RbBrCl2 (Cccm, #66) was studied in DFT (r2SCAN), where its volume equals 36.9 Å³ per atom.
Within DFT (r2SCAN), Cu2CaSr2Tl2O8 (I4/mmm, #139) is found to have a volume of 13.8 Å³ per atom.
Within r2SCAN+U, ytterbium nickel aluminum oxide (Yb6Ni3Al7O24) (I-43d, #220) is found to have a volume of 10.8 Å³ per atom.
tetragonal GeP (I4mm, #107) was studied in DFT (r2SCAN), where its volume equals 17.9 Å³ per atom. Experimentally, GeP (C2/m) has a volume of 20.75 Å³/atom (90 K, diffraction).